Hf$_6$O (P$\bar{3}$1c, No. 163), C$_{\mathrm{O}}$, 1 in 6; SevenNet-0 (machine-learned potential); energy of substitution 3.91 eV
InTaS$_2$Se$_2$ (P2$_1$/c, No. 14), As$_{\mathrm{S}}$, 6.25% As; revPBE (remark: doubtful: the average over energy may be far from the value at the Fermi level itself, and can even change the other way); near-Fermi-level density of states (DOS, window half-width ≈ 0.4 eV) 0.303 states/eV per atom
Al3GaP4 (Cm); rSCAN; calculated largest energy gap near the Fermi level 1.993 eV; calculated energy of the lowest unoccupied state relative to the highest occupied state 1.993 eV
SrLaCuO$_4$ (I4mm, No. 107); GGA-PBEsol; a 3.828 Å; c lattice constant 12.32 Å
ordered Ga$_{0.5}$Al$_{0.5}$P (P$\bar{4}$m2, No. 115), (100) facet, 13.6 Å film; PBEsol+D3 (remark: doubtful: it includes the strain energy of another functional's geometry); E$_{surf}$ 1.10 J/m^2
Ga6P5As (C2); GLLB-SC; calculated min. direct gap 2.278 eV
CuPt-ordered Ga$_{0.5}$Al$_{0.5}$As (R3m, No. 160), (11$\bar{2}$0) facet, 12.2 Å film; GGA-PBE; E$_{vac}$ − E$_{CBM}$ 4.13 eV
PdCd$_3$ (Pm$\bar{3}$m, No. 221), Vac$_{\mathrm{Cd}}^{0}$, 32-atom cell, Pd-rich; GGA-PBEsol; defect formation energy 0.36 eV
ordered Sn$_{0.25}$Si$_{0.75}$ (P3m1, No. 156), (11$\bar{2}$0) facet, 4.0 Å film, hydrogen-capped; HSEsol; ionization potential 5.92 eV
KF (Fm-3m), (001) surface, 5.3 Å film; WC; ionization potential 5.98 eV; vs experiment: KF (Fm-3m): ionisation energy 10.44 eV (photoelectric threshold)
Ta$_2$Nb$_2$C$_3$ (R3m, No. 160), Mo$_{\mathrm{Nb}}$ (3-fold site), 1 in 8; GGA-PBEsol; energy of substitution 0.73 eV
TiMn2B6 (R-3m); DFT-LDA (remark: doubtful: it includes the strain energy of another functional's geometry); excess enthalpy over a mechanical mixture of P6/mmm MnB$_2$ and P6/mmm TiB$_2$ 48.44 meV per atom
ordered In$_{0.4}$Al$_{0.6}$As (I$\bar{4}$m2, No. 119), (100) facet, 4.1 Å film; GGA-PBEsol; calculated bandgap 1.56 eV
BN (P$\bar{6}$m2, No. 187), free-standing 2D crystal, 2 layers; rVV10 (remark: doubtful); ionization potential 5.89 eV
ordered In$_{0.5}$Al$_{0.5}$Sb (P3m1, No. 156); SevenNet-l3i5 (machine-learned potential); volume 33.1 Å³ per atom
CaB$_6$ (Pm$\bar{3}$m, No. 221), Hf$_{\mathrm{Ca}}$, 1 in 8; GGA-PBEsol (remark: doubtful: it includes the strain energy of another functional's geometry); energy of substitution 2.75 eV
AlH$_3$ (R$\bar{3}$c, No. 167), (11$\bar{2}$0) facet, 11.0 Å film; GGA-PBE (remark: doubtful: it includes the strain energy of another functional's geometry); E$_{surf}$ 0.57 J/m^2
Cd$_3$SSe$_2$ (Imm2, No. 44), (010) facet, 12.7 Å film; GGA-PBEsol; ionization potential 5.78 eV
TiMoN$_2$ (P$\bar{3}$m1, No. 164); GGA-PBEsol; near-Fermi-level density of states (DOS, window half-width ≈ 0.4 eV) 0.338 states/eV per atom
Li3Al2GaO6 (C2/m); DFT-LDA; hole effective mass m$_h$* harmonically averaged over directions 1.294 m_0
Cu$_2$InAlO$_4$ (R$\bar{3}$m, No. 166); GGA-PBEsol (remark: doubtful); hole effective mass m$_h$* harmonically averaged over directions 2.255 m_0
Ti2CrSi6 (C222), (001) surface, 19.3 Å film; GGA-PBE (remark: doubtful); WF 3.59 eV
SnGeSe4 (P2/m), sheet, 2 layers; DFT-LDA; WF 5.91 eV
In2SeS (P3m1), sheet, 1 layer; r2SCAN+D3(BJ) (remark: doubtful); ionization potential 6.57 eV
Hf3Ru3BiAs2 (P3), neutral As vacancy (next to 6 Hf and 3 Ru), 27-atom cell; GGA-PBE; near-Fermi-level density of states (DOS, window half-width ≈ 0.4 eV) 0.475 states/eV per atom
SnGe$_3$Si$_2$N$_8$ (Pm, No. 6), Ga$_{\mathrm{Si}}$ (site 1 of 2), 1 in 4; GGA-PBEsol (remark: doubtful: the moment doesn't fit the electron count, so bands are partly filled on this k-mesh); net spin magnetic moment per cell 0.669 μ_B; largest local magnetic moment (spin contribution) 0.191 μ_B
Au$_3$In (Pmmn, No. 59), (100) facet, 4.7 Å film; PBE+D3(BJ); near-Fermi-level density of states (DOS, window half-width ≈ 0.2 eV) 0.314 states/eV per atom
Ca2Mg4AsBi3 (P3m1), neutral Mg-on-Ca antisite (6-fold site), 30-atom cell; r²SCAN; average displacement of first-nearest-neighbor atoms away from the defect site -0.088 Å; largest host-atom relaxation distance 0.093 Å
TiPt$_3$SSe$_7$ (Pm, No. 6), S$_{\mathrm{Pt}}^{0}$ (next to 2 S and 4 Se), 24-atom cell; DFT-LDA (remark: doubtful: the average over energy may be far from the value at the Fermi level itself, and can even change the other way); near-Fermi-level density of states (DOS, window half-width ≈ 0.4 eV) 0.269 states/eV per atom
L10 CoPt; GGA-PBE; net magnetization 1.12 μ_B/atom; vs experiment: net moment 1.2 μB/atom
Bi2SSeTe (R3m, No. 160), sheet, thickness 1 layer; HSE06@PBE; calculated bandgap 1.83 eV
rock-salt LaSb (Fm-3m), (001) surface, 6.5 Å film; GGA-PBE; WF 3.80 eV